First-principles data

| Formula | Space group | expt. | Theory | Remark | Result |
|---|---|---|---|---|---|
| Y2Bi3SbO8Br2 | I4mm, #107 | - | MACE-MPA-0+D3(BJ) (machine-learned potential) | - | GH 39.83 GPa; VRH Young's modulus 103.3 GPa; highest Gamma-point phonon wavenumber of the calculated cell 544.9 cm-1; excess enthalpy over a mechanical mixture of P4/mmm YBi2O4Br and P4/mmm YSb2O4Br -12.07 meV atom⁻¹; Poisson's ratio (Voigt–Reuss–Hill average) 0.297; longitudinal sound speed in the polycrystalline material 4.299 km s⁻¹ |
| SnSi3CGe3 | Cm | - | GGA-PBEsol | doubtful | GH 58.10 GPa; VRH Young's modulus 143.1 GPa; Poisson's ratio (Voigt–Reuss–Hill average) 0.231; Vickers hardness (empirical model) 8.773 GPa; longitudinal sound speed in the polycrystalline material 6.034 km s⁻¹; isotropic aggregate VS 3.568 km s⁻¹ |
| Ga2TeSSe | Cc, #9 | - | MACE-MPA-0 (machine-learned potential) | - | GH 17.78 GPa; VRH Young's modulus 44.56 GPa; highest Gamma-point phonon wavenumber of the calculated cell 290.6 cm-1; excess enthalpy over a mechanical mixture of Cc Ga2S2Se and Cc Ga2Te2Se 26.99 meV atom⁻¹; Poisson's ratio (Voigt–Reuss–Hill average) 0.253; longitudinal sound speed in the polycrystalline material 3.430 km s⁻¹ |
| ordered PtGe0.5Si0.5 | Pmma, #51 | - | PET-OMat-S (machine-learned potential) | - | GH 46.90 GPa; VRH Young's modulus 127.8 GPa; Poisson's ratio (Voigt–Reuss–Hill average) 0.363; longitudinal sound speed in the polycrystalline material 4.106 km s⁻¹; isotropic aggregate VS 1.904 km s⁻¹; elastic Debye temperature θD 254.7 K |
| BiSbSeTe2 | C2/m, #12 | - | PET-MAD-S 1.6+D3(BJ) (machine-learned potential) | - | GH 19.89 GPa; VRH Young's modulus 50.10 GPa; Poisson's ratio (Voigt–Reuss–Hill average) 0.260 |
| face-centered cubic strontium | - | shear modulus 6.1 GPa (fcc), Young's modulus 15.7 GPa (α (A1), 298 K), C11 14.7 GPa (single crystal, 298 K), C12 9.9 GPa (single crystal, 298 K), C44 9.9 GPa (from measured phonon spectra) | GGA-PBE | doubtful: differences from other cells or methods may come from unequal k-meshes, smearings or other settings | GH 6.11 GPa; VRH Young's modulus 15.66 GPa; elastic modulus C11 15.38 GPa; elastic modulus C12 10.30 GPa; elastic modulus C44 10.83 GPa |
| In6SbAs4P | Cm | - | GFN1-xTB (tight binding) | - | GH 14.27 GPa; VRH Young's modulus 39.06 GPa; Poisson's ratio (Voigt–Reuss–Hill average) 0.368; Vickers hardness (empirical model) 2.155 GPa; longitudinal sound speed in the polycrystalline material 3.530 km s⁻¹; isotropic aggregate VS 1.611 km s⁻¹ |
| NaCl (sodium chloride) | - | shear modulus 14.7 GPa, Young's modulus 40 GPa (polycrystal, hot forged), C11 49.36 GPa, C12 12.7 GPa (single crystal, 298 K, adiabatic), C44 12.8 GPa (cubic, single crystal, 298 K, adiabatic), Poisson's ratio 0.256 (rock salt, 300 K, Hill average from single-crystal constants, ultrasonic pulse) | GGA-PBE | - | GH 14.46 GPa; VRH Young's modulus 36.21 GPa; elastic modulus C11 48.44 GPa; elastic modulus C12 12.27 GPa; elastic modulus C44 12.44 GPa; Poisson's ratio (Voigt–Reuss–Hill average) 0.252 |
| InSb3SeTe5 | Pm, #6 | - | SevenNet-0+D3(BJ) (machine-learned potential) | - | GH 11.35 GPa; VRH Young's modulus 31.32 GPa; Poisson's ratio (Voigt–Reuss–Hill average) 0.379 |
| ordered HgTe0.5S0.5 | P-4m2, #115 | - | PET-OMat-S (machine-learned potential) | - | GH 12.97 GPa; VRH Young's modulus 35.21 GPa; excess enthalpy over a mechanical mixture of F-43m HgTe and F-43m HgS 23.95 meV atom⁻¹; Poisson's ratio (Voigt–Reuss–Hill average) 0.357; longitudinal sound speed in the polycrystalline material 2.822 km s⁻¹; isotropic aggregate VS 1.331 km s⁻¹ |
| ordered Sn0.375Si0.625 | P-43m, #215 | - | PET-OMat-S (machine-learned potential) | - | GH 37.83 GPa; VRH Young's modulus 94.01 GPa; highest Gamma-point phonon wavenumber of the calculated cell 410.1 cm-1; mixing energy relative to Si and Sn in the Fd-3m structure 148.4 meV atom⁻¹ |
| D03 Ta3W | - | - | EAM (force field) | - | GH 82.61 GPa; VRH Young's modulus 220.1 GPa; mixing energy relative to Ta and W in the Im-3m structure -16.44 meV atom⁻¹; Poisson's ratio (Voigt–Reuss–Hill average) 0.332; longitudinal sound speed in the polycrystalline material 4.344 km s⁻¹; isotropic aggregate VS 2.179 km s⁻¹ |
| HfCoNiSi2 | P4/nmm | - | PET-OMat-S (machine-learned potential) | - | GH 83.74 GPa; VRH Young's modulus 217.5 GPa; elastic modulus C11 263.4 GPa; elastic modulus C12 127.0 GPa; elastic modulus C13 141.4 GPa; elastic modulus C33 278.9 GPa |
| Mg2ZnCd3O6 | Cm, #8 | - | MACE-MPA-0 (machine-learned potential) | - | GH 28.49 GPa; VRH Young's modulus 77.91 GPa; highest Gamma-point phonon wavenumber of the calculated cell 525.2 cm-1; excess enthalpy over a mechanical mixture of Cm MgZn2O3 and Cm MgCd2O3 9.166 meV atom⁻¹ |
| ordered Ta0.75Nb0.25NO | Cm, #8 | - | GGA-PBE | - | GH 71.38 GPa; VRH Young's modulus 192.9 GPa; Poisson's ratio (Voigt–Reuss–Hill average) 0.351 |
| Hg4Se3S | P-43m | - | LDA | doubtful | GH 12.36 GPa; VRH Young's modulus 34.68 GPa; Poisson's ratio (Voigt–Reuss–Hill average) 0.403; longitudinal sound speed in the polycrystalline material 3.060 km s⁻¹; isotropic aggregate VS 1.232 km s⁻¹; elastic Debye temperature θD 137.9 K |
| VCoSi | F-43m, #216 | - | PET-OMat-S (machine-learned potential) | - | GH 95.72 GPa; VRH Young's modulus 245.9 GPa; elastic modulus C11 315.0 GPa; elastic modulus C12 128.0 GPa; elastic modulus C44 97.23 GPa; Poisson's ratio (Voigt–Reuss–Hill average) 0.285 |
| Mg3Cd3SeTe5 | Cm, #8 | - | MACE-MPA-0+D3(BJ) (machine-learned potential) | - | GH 11.47 GPa; VRH Young's modulus 31.34 GPa; highest Gamma-point phonon wavenumber of the calculated cell 265.1 cm-1; excess enthalpy over a mechanical mixture of Cm Cd6SeTe5 and Cm Mg6SeTe5 8.967 meV atom⁻¹ |
| Nb2AsP | Imm2 | - | PET-MAD-S 1.6 (machine-learned potential) | - | GH 92.85 GPa; VRH Young's modulus 234.1 GPa; Poisson's ratio (Voigt–Reuss–Hill average) 0.261; longitudinal sound speed in the polycrystalline material 6.300 km s⁻¹; isotropic aggregate VS 3.585 km s⁻¹; elastic Debye temperature θD 463.6 K |
| β-HgS | F-43m | C11 81.3 GPa (β, 300 K), C12 62.2 GPa (β, 300 K), C44 26.4 GPa (β, 300 K) | LDA | doubtful | GH 14.54 GPa; VRH Young's modulus 40.58 GPa; elastic modulus C11 74.21 GPa; elastic modulus C12 60.43 GPa; elastic modulus C44 23.83 GPa; Poisson's ratio (Voigt–Reuss–Hill average) 0.396 |
| YLuSc2O6 | R3, #146 | - | GGA-PBEsol | - | GH 73.99 GPa; VRH Young's modulus 193.5 GPa; elastic modulus C11 298.8 GPa; elastic modulus C12 149.7 GPa; elastic modulus C13 109.2 GPa; elastic modulus C33 212.3 GPa |
| CsRbGeF6 | F-43m, #216 | - | PBE+D3(BJ) | - | GH 6.91 GPa; VRH Young's modulus 18.33 GPa; highest Gamma-point phonon wavenumber of the calculated cell 544.1 cm-1; excess enthalpy over a mechanical mixture of Fm-3m Rb2GeF6 and Fm-3m Cs2GeF6 5.077 meV atom⁻¹; Poisson's ratio (Voigt–Reuss–Hill average) 0.327; longitudinal sound speed in the polycrystalline material 2.652 km s⁻¹ |
| Fe2CoNi | Pmmm, #47 | - | PET-OMat-S (machine-learned potential) | - | GH 46.52 GPa; VRH Young's modulus 126.4 GPa; Poisson's ratio (Voigt–Reuss–Hill average) 0.358; longitudinal sound speed in the polycrystalline material 4.989 km s⁻¹; isotropic aggregate VS 2.345 km s⁻¹; elastic Debye temperature θD 350.7 K |
| ordered Sr0.5Ca0.5Mg2 | P63mc, #186 | - | MACE-MPA-0 (machine-learned potential) | - | GH 17.01 GPa; VRH Young's modulus 42.38 GPa; highest Gamma-point phonon wavenumber of the calculated cell 239.3 cm-1; excess enthalpy over a mechanical mixture of P63/mmc CaMg2 and P63/mmc SrMg2 0.106 meV atom⁻¹; Poisson's ratio (Voigt–Reuss–Hill average) 0.246; longitudinal sound speed in the polycrystalline material 4.921 km s⁻¹ |
| β-silicon carbide | - | shear modulus 168.3 GPa (β, cubic), Young's modulus 414 GPa (polycrystal, chemically vapor-deposited), C11 390 GPa (cubic), C12 142 GPa (cubic), C44 256 GPa (β, single crystal, 298 K), Poisson's ratio 0.14 (3C (β)) | vdW-DF-cx | - | GH 186.6 GPa; VRH Young's modulus 435.1 GPa; elastic modulus C11 385.3 GPa; elastic modulus C12 132.8 GPa; elastic modulus C44 242.6 GPa; Poisson's ratio (Voigt–Reuss–Hill average) 0.166 |
| Ga3Sc2AlP5N | P31m, #157 | - | MACE-MPA-0 (machine-learned potential) | - | GH 14.72 GPa; VRH Young's modulus 41.13 GPa; elastic modulus C11 82.72 GPa; elastic modulus C12 56.42 GPa; elastic modulus C13 60.95 GPa; elastic modulus C33 79.75 GPa |
| ordered Cd0.25Zn0.75Se0.5Te0.5 | Cmm2, #35 | - | Stillinger-Weber (force field) | - | GH 28.58 GPa; VRH Young's modulus 74.63 GPa |
| zinc-blende Si0.5Ge0.5 | - | - | GGA-PBE | - | GH 56.46 GPa; VRH Young's modulus 135.1 GPa; elastic modulus C11 131.3 GPa; elastic modulus C12 45.65 GPa; elastic modulus C44 67.90 GPa; Poisson's ratio (Voigt–Reuss–Hill average) 0.197 |
| rock-salt TiN | Fm-3m | shear modulus 176.2 GPa, Young's modulus 440 GPa, C11 625 GPa (cubic), C12 165 GPa (cubic), C44 163 GPa (cubic), Poisson's ratio 0.22 (ceramic) | GFN1-xTB (tight binding) | - | GH 103.7 GPa; VRH Young's modulus 271.6 GPa; elastic modulus C11 376.7 GPa; elastic modulus C12 167.7 GPa; elastic modulus C44 103.2 GPa; Poisson's ratio (Voigt–Reuss–Hill average) 0.309 |
| Fe3NiAu4 | P2/m | - | PET-OMat-S (machine-learned potential) | - | GH 37.62 GPa; VRH Young's modulus 103.6 GPa; highest Gamma-point phonon wavenumber of the calculated cell 231.4 cm-1 |
| InP (indium phosphide) | - | shear modulus 33 GPa, Young's modulus 95 GPa (polycrystal), C11 102.2 GPa (zinc-blende, single crystal, 298 K, average of three measurements, ultrasound velocity), C12 57.6 GPa (single crystal, 298 K), C44 46 GPa (cubic ZnS structure), Poisson's ratio 0.36 | GGA-PBE | - | GH 31.26 GPa; VRH Young's modulus 79.91 GPa; elastic modulus C11 87.56 GPa; elastic modulus C12 46.26 GPa; elastic modulus C44 41.28 GPa; Poisson's ratio (Voigt–Reuss–Hill average) 0.278 |
| ordered Sn0.25Ge0.125Si0.625 | Pm, #6 | - | GGA-PBE | - | GH 46.26 GPa; VRH Young's modulus 112.8 GPa; highest Gamma-point phonon wavenumber of the calculated cell 469.7 cm-1; excess enthalpy over a mechanical mixture of Pm Sn3Si5 and Pm Ge3Si5 7.101 meV atom⁻¹ |